DFT-HSE06 gives Rh3PtAl4 (P4/mmm) (remark: without LO-TO splitting) a maximum zone-center phonon frequency (no LO-TO splitting) of 387 cm-1. DFT-PBEsol predicts that Mg2TiSe4 (Fd-3m) (at a pressure of 1.5 GPa) (remark: without LO-TO splitting) has a maximum zone-center phonon frequency (no LO-TO splitting) of 335 cm-1. PET-MAD-S 1.6 (machine-learned potential) gives NaLiGeF6 (P312) (remark: without LO-TO splitting) a maximum zone-center phonon frequency (no LO-TO splitting) of 603 cm-1. MACE-MPA-0 (machine-learned potential) predicts that NbRuNiAl (P4mm) (remark: without LO-TO splitting) has a maximum zone-center phonon frequency (no LO-TO splitting) of 284 cm-1. DFT-r2SCAN gives Sn2PbSi (P-6m2) (-3% [0001] uniaxial strain) (remark: without LO-TO splitting) a maximum zone-center phonon frequency (no LO-TO splitting) of 421 cm-1. DFT-r2SCAN predicts that Ca2As2O7 (C2/m) (on the lattice of Ca2Ta2O7) (remark: without LO-TO splitting) has a maximum zone-center phonon frequency (no LO-TO splitting) of 928 cm-1. DFT-HSE06 gives BaHBrCl (Pm) (at a pressure of 2 GPa) (remark: without LO-TO splitting) a maximum zone-center phonon frequency (no LO-TO splitting) of 4388 cm-1. DFT-HSE06 predicts that Lu2NO (R-3m) (remark: without LO-TO splitting) has a maximum zone-center phonon frequency (no LO-TO splitting) of 496 cm-1. PBEsol+D3 gives LaFI2 (P6_3/mmc) (remark: without LO-TO splitting) a maximum zone-center phonon frequency (no LO-TO splitting) of 298 cm-1. MACE-MPA-0 (machine-learned potential) gives SrCu2SiSSe3 (P1) (remark: without LO-TO splitting) a maximum zone-center phonon frequency (no LO-TO splitting) of 434 cm-1. DFT-PBEsol gives orthorhombic BaSi2 (Pnma) (+0.5% [001] uniaxial strain) (remark: without LO-TO splitting) a maximum zone-center phonon frequency (no LO-TO splitting) of 486 cm-1. When BaSi2 (orthorhombic, Pnma) is measured, the highest zone-centre phonon is 486 cm⁻¹ (film, Raman microscopy). DFT-r2SCAN gives CaZnOS (P63mc) (-1.5% uniaxial strain along [11-20]) (remark: without LO-TO splitting) a maximum zone-center phonon frequency (no LO-TO splitting) of 623 cm-1. DFT-PBEsol predicts that NbV2MoB4 (Amm2) (remark: without LO-TO splitting) has a maximum zone-center phonon frequency (no LO-TO splitting) of 766 cm-1. DFT-PBEsol gives MgBeZn2O4 (I-42m) (remark: without LO-TO splitting) a maximum zone-center phonon frequency (no LO-TO splitting) of 655 cm-1. HSE06+D3 gives AsSI (P2_1/m) (lattice fixed to that of AsSBr) (remark: without LO-TO splitting) a maximum zone-center phonon frequency (no LO-TO splitting) of 360 cm-1. DFT-PBEsol predicts that MgScCu2 (Fm-3m) (+2% equibiaxial strain in (111), other strain components zero) (remark: without LO-TO splitting) has a maximum zone-center phonon frequency (no LO-TO splitting) of 269 cm-1. DFT-HSE06 predicts that ordered In0.5Al0.5P (P-4m2) (at a pressure of 1.5 GPa) (remark: without LO-TO splitting) has a maximum zone-center phonon frequency (no LO-TO splitting) of 443 cm-1. DFT-PBEsol predicts that V3Mo2 (R-3m) (at a pressure of 6 GPa) (remark: without LO-TO splitting) has a maximum zone-center phonon frequency (no LO-TO splitting) of 290 cm-1. SevenNet-l3i5 (machine-learned potential) predicts that HfZr2C3 (P3m1) ((0001) in-plane biaxial strain of +1.6%) (remark: without LO-TO splitting) has a maximum zone-center phonon frequency (no LO-TO splitting) of 568 cm-1. PET-MAD-S 1.6 (machine-learned potential) predicts that CdZrAg (P6_3/mmc) (remark: without LO-TO splitting) has a maximum zone-center phonon frequency (no LO-TO splitting) of 204 cm-1. DFT-HSE06 gives V3Te4 (P6_3/m) (remark: without LO-TO splitting) a maximum zone-center phonon frequency (no LO-TO splitting) of 324 cm-1. DFT-r2SCAN gives ordered Cd0.2Hg0.4Zn0.4Se (R3m) (remark: without LO-TO splitting) a maximum zone-center phonon frequency (no LO-TO splitting) of 229 cm-1. DFT-HSE06 predicts that BaSnF6 (Fm-3m) (+1.6% biaxial strain in the (001) plane, other dimensions held) (remark: without LO-TO splitting) has a maximum zone-center phonon frequency (no LO-TO splitting) of 588 cm-1. DFT-r2SCAN gives YFe2Si2 (I4/mmm) (remark: without LO-TO splitting) a maximum zone-center phonon frequency (no LO-TO splitting) of 439 cm-1.